Computed values

Calculations on GeSi$_5$ [P3m1] ([11$\bar{2}$0] axis strained uniaxially by -2.4%) with B3LYP yield a calculated energy band gap of 1.3 eV. With hybrid DFT (HSE06), we obtain for Cu$_4$W$_3$NbTi$_4$ [P$\bar{1}$] (under an applied pressure of 5 GPa) a volume per atom of 14 Å^3/atom. Calculations on Sc$_2$AsTe [P6$_3$/mmc] with DFT-PBEsol yield a volume per atom of 22 Å^3/atom. With DFT (LDA), we obtain for Cd$_3$NiTi$_8$ [P4/mmm] (remark: doubtful: it includes the strain energy of another functional's geometry) an E$_f$ of -0.1 eV atom⁻¹. With HSE06+BSE, we obtain for C6H2F4O2 [P21/c] an electron–hole binding energy of the lowest direct excitonic state of 1.530 eV and a BSE refractive index at 589 nm of 1.726. With BEEF-vdW, we obtain for OsLu$_2$LiO$_6$ [P2$_1$/c] a total magnetic moment per atom of 0.3 μ_B/atom. With DFT (r2SCAN), we obtain for SnSe$_2$ [Pbca] (remark: doubtful) a volume per atom of 30 Å^3/atom. Measurements on SnSe2 (P-3m1) find a volume of 25.64 Å³/atom (diffraction). With DFT (LDA), we obtain for FeTa$_6$P$_2$ [P$\bar{6}$2m] (+2.25% shear deformation between [1$\bar{1}$00] and [11$\bar{2}$0]) a density of states within about 0.2 eV of the Fermi energy of 0.709 states/eV per atom. With DFT (r2SCAN), we obtain for V$_4$BaO$_6$ [P4/mmm] (lattice fixed to that of BaNb$_4$O$_6$) (remark: doubtful) a total magnetic moment per atom of 0.1 μ_B/atom. Calculations on Cs2RbCuF6 [Fm-3m] with DFT-PBEsol yield a total magnetic moment per atom of 0.2 μ_B/atom. Calculations on Pt2Ag5Au5 [Pmmm] (+2% uniaxial strain along [010], other dimensions held) with DFT (r2SCAN) yield a mean NN distance of 2.858 Å, a minimum first-shell coordination distance d$_{min}$ of Au of 2.817 Å and a first-shell Au bond distance (max.) of 2.959 Å. With SevenNet-l3i5 (machine-learned potential), we obtain for Cd$_2$PbK$_2$Te$_4$ [C2/m] ([100] axis strained uniaxially by +2%) a volume per atom of 38 Å^3/atom. With HSEsol, we obtain for GaRh$_5$P [P4/mmm] a lowest Γ-point phonon frequency excluding acoustic modes (imaginary reported as negative) of 108.9 cm^-1. With SevenNet-0 (machine-learned potential), we obtain for BiBaSe$_2$F [P4/nmm] an E$_f$ of -1.8 eV atom⁻¹. Calculations on GaFeCr$_2$N [P4/mmm] with DFT (r2SCAN) (remark: doubtful; without LO-TO splitting) yield a highest Γ-point phonon frequency of 679 cm^-1. With hybrid DFT (HSE06), we obtain for Gd2Ni8SnGe [Immm] (remark: doubtful: it includes the strain energy of another functional's geometry) an E$_f$ of -0.4 eV atom⁻¹. Calculations on PtTiGe [P4/nmm] with DFT (LDA) yield a density of states within about 0.2 eV of the Fermi energy of 0.303 states/eV per atom. With WC, we obtain for InOsHf$_2$ [P4/mmm] (lattice fixed to that of Hf$_2$FeIn) a density of states within about 0.2 eV of the Fermi energy of 0.736 states/eV per atom. Calculations on FeCdIn5 [Ama2] with DFT-PBEsol yield a total magnetic moment per atom of 0.2 μ_B/atom. Calculations on Pb4SbBr5 [C2/m] (on the lattice of Ba4SbBr5) with hybrid DFT (HSE06) yield a calculated energy band gap of 0.9 eV. With DD-RSH-CAM, we obtain for LiAlSe2 [I-42d] (uniaxially strained by -2.4% along [100], zero transverse strain) a calculated lowest direct bandgap of 4.525 eV. Experimentally, unstrained LiAlSe2 (Pna21) has a band gap of 3.6 eV (powder, optical band gap). With DFT-PBEsol, we obtain for NiPtFeCo [P4mm] an E$_f$ of 0.0 eV atom⁻¹. Calculations on ZnPt$_4$Fe [P4/mmm] (biaxially strained by -3% in the (001) plane) with DFT (r2SCAN) yield a density of states within about 0.2 eV of the Fermi energy of 0.468 states/eV per atom, a spin polarization near the Fermi level of -25.21 %, a highest spin magnetic moment among all atomic sites of 3.304 μB, a M$_{orb}$ for the most magnetic atomic species of 0.048 μB, a ΔE vs. the undeformed cell of 24.74 meV/atom and a mean biaxial stress (tension positive) of -9.907 GPa. Calculations on GaIn$_3$P$_4$ [Amm2] (biaxially strained by +2.25% in the (001) plane) with PET-OMat-S (machine-learned potential) yield a lowest Γ-point phonon frequency excluding acoustic modes (imaginary reported as negative) of 53.87 cm^-1. With PET-OMat-S (machine-learned potential), we obtain for RhCdCl$_6$ [R$\bar{3}$] an E$_f$ of -0.8 eV atom⁻¹. With DFT-PBEsol, we obtain for B$_3$P$_2$As [Pmm2] (under an applied pressure of 8 GPa) a length of lattice vector a of 3.207 Å, a lattice constant b of 9.622 Å, a unit cell dimension c of 4.536 Å, a volumetric mass density of 4.017 g/cc, a mean NN distance of 1.944 Å and a minimum first-shell coordination distance d$_{min}$ of B of 1.920 Å. With DFT (r2SCAN), we obtain for Zn$_2$Rh$_4$HfCd [P4/mmm] a density of states within about 0.2 eV of the Fermi energy of 0.354 states/eV per atom. With optB86b-vdW, we obtain for HfNb3O8 [R-3m] a density of states within about 0.4 eV of the Fermi energy of 0.811 states/eV per atom. Calculations on Y2ScGaN4 [Cmmm] with DFT (r2SCAN) yield a calculated lowest direct bandgap of 1.043 eV. Calculations on ZnHgCd$_2$S$_4$ [Pm] with MACE-MPA-0 (machine-learned potential) (remark: without LO-TO splitting) yield a highest Γ-point phonon frequency of 285 cm^-1. With DFT-PBEsol, we obtain for Al$_7$Ta$_6$ [R$\bar{3}$m] an E$_f$ of -0.2 eV atom⁻¹. Calculations on GaZr$_4$SiC$_2$ [P$\bar{6}$m2] with WC yield an E$_f$ of -0.8 eV atom⁻¹.